Simulation summary

[MACE-MPA-0 (machine-learned potential)] ordered InP0.125As0.875 in No. 121, -0.75% biaxial strain parallel to (110): atomic volume = 29.0 Å^3/atom
[DFT-PBE] La11Co4In9 in No. 65: calculated gap between occupied and unoccupied bands at the sampled k-points (may overestimate the band gap, reported as 0 below 0.1 eV) = 0.00 eV
[DFT-PBE] rock-salt NaCl (remark: doubtful; without LO-TO splitting): highest phonon wavenumber at q = 0 (without LO–TO splitting) = 162 cm^-1 [lab value: NaCl (Fm-3m): highest zone-centre phonon = 164 cm⁻¹ (film, far-infrared transmission)]
[MACE-MPA-0 (machine-learned potential)] FeCu in I41/amd (remark: without LO-TO splitting): highest phonon wavenumber at q = 0 (without LO–TO splitting) = 209 cm^-1
[DFT-PBEsol] strontium orthovanadate in No. 166, -1.2% [0001] uniaxial strain: CBM effective mass = 1.99 m_0
[MACE-MPA-0 (machine-learned potential)] Na2Mn2AsBi in No. 99: shear modulus (VRH average) = 15.95 GPa, VRH-averaged elastic modulus E = 39.59 GPa, elastic constant C11 = 51.77 GPa, elastic constant C12 = 4.97 GPa, elastic constant C13 = 19.83 GPa, elastic constant C33 = 36.40 GPa
[DFT-PBE] CaMnSi in No. 129, uniaxial ε_[001] = +1.5%, ε_⊥ = 0: average nearest-neighbor distance = 2.604 Å, shortest Mn–neighbor distance in the first coordination shell = 2.394 Å, longest Mn–X distance (X = first-shell neighbor) = 2.394 Å
[DFT-r2SCAN] MoSiC2 in No. 186: near-Fermi-level density of states (DOS, window half-width ≈ 0.2 eV) = 0.308 states/eV per atom